First-principles data

PET-OMAD-S (machine-learned potential) gives Ti substituting for Nb in NbWCo4 [P-3m1] (1 in 6) a substitution energy of -0.40 eV.

r2SCAN gives Y4Zn4AlPb [P4/m] a density of 6.313 g/cm³, a mean distance to the nearest neighbour of 2.760 Å, a lattice constant a of 7.063 Å, a lattice constant c of 4.489 Å, a mean distance from Pb to its 4 nearest neighbours of 2.903 Å and a mean distance from Al to its 4 nearest neighbours of 2.693 Å.

r2SCAN gives the point defect Ge_Cu in delafossite copper aluminum dioxide [#166] (1 in every 7 substituted) a lattice constant a of 2.839 Å, a lattice constant c of 17.23 Å, a mean distance from the doped site to its 2 nearest neighbours of 2.053 Å and a change in volume per atom of 1.255 %.

r2SCAN+SOC predicts that the (100) surface plane of barium aluminum sulfide [#125] (15.3 Å slab) (remark: doubtful: it includes the strain energy of another functional's geometry) has a surface energy of 0.28 J/m2.

mBEEF predicts that the (100) surface plane of ScAlGe [#63] (9.8 Å slab) has a work function of 4.01 eV.

PET-OMat-S+D3(BJ) (machine-learned potential) gives the neutral point defect V_Br in bromine(I) chloride [#63] (supercell of 32 atoms, under bromine-rich conditions) a formation energy of 0.93 eV.

PBEsol predicts that calcium ruthenium trioxide [#167] (remark: doubtful) has a magnetic moment of 0.00 μB/atom.

BEEF-vdW predicts that Bi4P4TeS3 [Pm] has a theoretical band gap of 0.00 eV.

HSE06 predicts that the neutral point defect S_Sn in a sheet of HfSnSSe3 (calculated in a cell of 24 atoms) has a height between the outermost atoms of 3.219 Å, a mean outward shift of the defect site's first shell of neighbours of -0.037 Å and a largest shift of a host atom of 0.264 Å.

r2SCAN+rVV10 predicts that the (110) surface plane of WAs [#109] (5.9 Å slab) has a density of states within about 0.2 eV of the Fermi level of 0.533 states/eV per atom.

EV93 predicts that a neutral Ba vacancy (next to 4 Cu and 12 Ga) in Ba2CuGa7 [P4mm] (30-atom cell) has a density of states within about 0.4 eV of the Fermi level of 0.395 states/eV per atom.

r2SCAN predicts that Ti2VTa3Ge3 [#38] has a theoretical band gap of 0.00 eV.

AM05 gives the neutral point defect V_Sb (site 4 of 4) in ordered In0.5Al0.5As0.5Sb0.5 [#8] (calculated in a cell of 32 atoms) a theoretical gap between filled and empty levels of 0.000 eV.

PBEsol predicts that the neutral point defect V_Tl in MgTlF3 [#221] (calculated in a cell of 40 atoms) has a theoretical widest gap near the Fermi level of 4.285 eV and a theoretical gap between filled and empty levels of 0.000 eV.

r2SCAN+SOC predicts that a neutral Nb vacancy (next to 6 N) in Ta2Nb4CN5 [C2/m] (36-atom cell) has a density of states within about 0.4 eV of the Fermi level of 0.279 states/eV per atom.

r2SCAN gives the neutral point defect Ag_Ni (site 3 of 3) in PtNi6AgAl8 [#65] (calculated in a cell of 32 atoms) a density of states within about 0.4 eV of the Fermi level of 0.333 states/eV per atom.

r2SCAN+rVV10 gives the point defect Co_Hf (10-fold site) in Hf3Te2 [#139] (1 in every 15 substituted) a lattice constant a of 3.672 Å, a lattice constant c of 18.14 Å, a mean distance from the doped site to its 10 nearest neighbours of 2.992 Å and a change in volume per atom of -1.143 %.

r2SCAN gives the point defect Hf_Ru in B2 VRu (12.5% Hf doping) a density of states within about 0.4 eV of the Fermi level of 1.238 states/eV per atom.

r2SCAN gives the (10-10) surface plane of MgZn2-type BaMg2 (17.0 Å slab) a density of states within about 0.2 eV of the Fermi level of 0.855 states/eV per atom.

r2SCAN gives the (010) surface plane of germanium(IV) oxide [#9] (8.9 Å slab) (remark: doubtful: the cells may differ in a second way, such as a distortion that only some of them made, so their differences needn't come from the stated change) a theoretical smallest direct gap of 3.724 eV. As measured, bulk GeO2 (rutile, P42/mnm) has a band gap of 4.68 eV (10 K, optical absorption).

PET-OMat-S (machine-learned potential) gives La substituting for Ba (site 1 of 2) in BaAlGe [P63/mmc] (1 in 16) a substitution energy of -0.27 eV.

LDA predicts that the point defect Ta_V in NbVCu2Ge4 [#99] (1 in every 4 substituted) has a density of states within about 0.4 eV of the Fermi level of 0.328 states/eV per atom.

r2SCAN gives the point defect Sb_Cd (site 5 of 5) in ordered Cd0.5Zn0.5S0.8Te0.2 [#1] (1 in every 10 substituted) a theoretical widest gap near the Fermi level of 0.580 eV and a theoretical gap between filled and empty levels of 0.513 eV.

HSE06 predicts that the point defect Ga_Al in BaPd2Al [#166] (1 in every 8 substituted) (remark: doubtful: it includes the strain energy of another functional's geometry) has a substitution energy of 0.12 eV.